Task: estimate the optB88-vdW result for monoclinic WMoSi<sub>4</sub> (C2/m).
Answer: N(E) within ~0.2 eV of E<sub>F</sub> 0.087 states/eV per atom

Task: estimate the r2SCAN meta-GGA result for the (11-20) surface of ferroelectric LiTaO3 (R3c) (5.1 Å film).
Answer: surface formation energy 1.2 J m-2

Task: estimate the r²SCAN+SOC result for an atomically thin sheet of TaMo<sub>3</sub>Se<sub>8</sub>.
Answer: N(E) within ~0.4 eV of E<sub>F</sub> 0.306 states/eV per atom

Q: What does MS2 give for a substitutional hafnium impurity at the zirconium site in hexagonal Zr<sub>2</sub>AlN (P6<sub>3</sub>/mmc) (25% Hf)?
A: The N(E) within ~0.4 eV of E<sub>F</sub> is 0.350 states/eV per atom.

Q: What does vdW-DF-cx give for NiIn3 (C2/m)?
A: The N(E) within ~0.4 eV of E<sub>F</sub> is 0.455 states/eV per atom.

Task: estimate the r2SCAN meta-GGA result for the (11-20) surface of hexagonal TaNbC<sub>2</sub> (P-6m2) (4.5 Å film).
Answer: N(E) within ~0.2 eV of E<sub>F</sub> 0.558 states/eV per atom

Task: estimate the DFT (PBE) result for the (0 0 1) surface of rutile-type iridium oxide (4.7 Å film) (remark: doubtful: it includes the strain energy of another functional's geometry).
Answer: surface formation energy 2.6 J m-2

Q: What does r2SCAN meta-GGA give for a neutral Cd interstitial in zinc-blende CdSe (F-43m) (32-atom cell)?
A: The displacement d<sub>max</sub> of the most displaced host atom is 0.222 angstrom.

Q: What does DFT (PBEsol) give for neutral titanium on the niobium site in rhombohedral Ti<sub>2</sub>TaNbC<sub>4</sub> (R3m) (32-atom cell)?
A: The N(E) within ~0.4 eV of E<sub>F</sub> is 0.287 states/eV per atom.

Task: estimate the r2SCAN meta-GGA result for sulvanite-type copper tantalum sulfide (remark: doubtful: it includes the strain energy of another functional's geometry).
Answer: ΔH<sub>f</sub> -0.7 eV/atom

Task: estimate the HSE06@PBE result for the (11-20) surface of PbSnSeTe (R3m) (8.8 Å film).
Answer: ionization potential (IP) 4.8 eV

Task: estimate the DFT (PBE) result for orthorhombic HfZr<sub>3</sub>CN<sub>3</sub> (Amm2).
Answer: volume per atom 12 A^3/atom

Q: What does DFT (PBE) give for a neutral nitrogen-site vacancy (site 4 of 4) in monoclinic Zn<sub>2</sub>SnGeN<sub>4</sub> (Pc) (32-atom cell) (remark: doubtful: the moment doesn't fit the electron count, so bands are partly filled on this k-mesh)?
A: The net μ<sub>spin</sub> per cell is 0.629 μ_B and the highest spin magnetic moment among all atomic sites is 0.052 μ_B.

Task: estimate the SevenNet-l3i5+D3(BJ) (machine-learned potential) result for rutile titanium dioxide (P4<sub>2</sub>/mnm).
Answer: ΔH<sub>f</sub> -3.1 eV/atom
Measurements on it find a formation enthalpy of -944.6 kJ/mol (rutile, 298 K).

Task: estimate the DFT (PBEsol) result for trigonal SrZn<sub>2</sub>AsSb (P3m1).
Answer: N(E) within ~0.2 eV of E<sub>F</sub> 0.039 states/eV per atom

Q: What does r2SCAN meta-GGA give for the (1 0 0) surface of tetragonal KNi<sub>2</sub>Se<sub>2</sub> (I4/mmm) (3.9 Å film)?
A: The work function φ is 4.4 eV.

Task: estimate the r2SCAN meta-GGA result for the (11-20) surface of trigonal Ga<sub>2</sub>AlSb<sub>3</sub> (P3m1) (6.5 Å film).
Answer: CBM depth below vacuum 4.8 eV

Q: What does DFT (PBEsol) give for orthorhombic Na<sub>2</sub>Mg<sub>2</sub>SbAs (Pmma)?
A: The ΔH<sub>f</sub> is -0.6 eV/atom.

Task: estimate the DFT-LDA result for the (1 0 0) surface of tetragonal GaNO<sub>4</sub> (I-4) (6.8 Å film).
Answer: ionization potential (IP) 7.4 eV

Task: estimate the DFT (PBEsol) result for the (11-20) surface of rhombohedral GaAl<sub>4</sub>As<sub>3</sub>Sb<sub>2</sub> (R3m) (6.2 Å film) (remark: doubtful: the gap is so narrow that the bands may be crossed or inverted).
Answer: computed smallest direct gap 0.101 eV

Q: What does rSCAN give for a neutral germanium-site vacancy (site 2 of 2) in rhombohedral Ge<sub>2</sub>Si<sub>3</sub> (R-3m) (30-atom cell, Si-rich) (remark: doubtful: it includes the strain energy of another functional's geometry)?
A: The E<sub>form</sub> is 3.6 eV.

Task: estimate the DFT-LDA result for the (1 1 0) surface of cubic ScPdZnAl (F-43m) (9.0 Å film).
Answer: N(E) within ~0.2 eV of E<sub>F</sub> 0.622 states/eV per atom

Q: What does r2SCAN meta-GGA give for the (11-20) surface of rhombohedral sodium bismuth sulfide (R-3m) (4.0 Å film)?
A: The surface formation energy is 0.3 J m-2.

Task: estimate the LDA+SOC result for an atomically thin sheet of rhombohedral GeBi<sub>2</sub>Te<sub>4</sub> (R-3m) (1 layer).
Answer: ionization potential (IP) 5.3 eV

Q: What does DFT (PBE) give for tetragonal Na<sub>2</sub>AgCuI<sub>4</sub> (P-42m)?
A: The hole effective mass m<sub>h</sub>* harmonically averaged over directions is 1.240 m_0, the modulus of rigidity (Hill average) is 3.58 GPa, the VRH-averaged elastic modulus E is 10.07 GPa and the highest zone-center phonon frequency of the computed cell is 159.5 cm-1.

Q: What does HSE06@PBE give for the (0 1 0) surface of orthorhombic tantala (Cmmm) (6.5 Å film)?
A: The computed band gap E<sub>g</sub> is 3.8 eV.
Experimentally, bulk Ta2O5 (phase not stated) has a band gap of 4.2 eV (300 K).

Task: estimate the DFT (PBEsol) result for a neutral P vacancy (site 1 of 2) in Al3P2As (P3m1) (24-atom cell) (remark: doubtful: the moment doesn't fit the electron count, so bands are partly filled on this k-mesh).
Answer: net μ<sub>spin</sub> per cell 0.778 μ_B and highest spin magnetic moment among all atomic sites 0.177 μ_B

Q: What does rigid-ion Morse (force field) give for the (0 0 1) surface of monoclinic zirconium dioxide (8.0 Å film)?
A: The surface formation energy is 2.5 J m-2.
As measured, ZrO2 (monoclinic, P21/c) has a mean surface energy of 1.9 J/m² (surface enthalpy, derived from experimental data).

Task: estimate the MACE-MPA-0 (machine-learned potential) result for 3C-aluminum nitride.
Answer: volume per atom 11 A^3/atom
In the lab, AlN (P63mc) shows a volume of 10.43 Å³/atom (diffraction).

Q: What does PBE+rVV10L give for a neutral S interstitial in Hf9W4S (P63/mmc) (28-atom cell, from the pure elements) (remark: doubtful: it includes the strain energy of another functional's geometry)?
A: The E<sub>form</sub> is -2.4 eV.

Task: estimate the DFT (PBE) result for CuPt-ordered Ga2AsSb (R3m) (remark: doubtful: it includes the strain energy of another functional's geometry).
Answer: ΔH<sub>f</sub> -0.2 eV/atom

Task: estimate the r2SCAN meta-GGA result for monoclinic SnGeSi<sub>6</sub>O<sub>16</sub> (C2/m).
Answer: hole effective mass m<sub>h</sub>* harmonically averaged over directions 1.335 m_0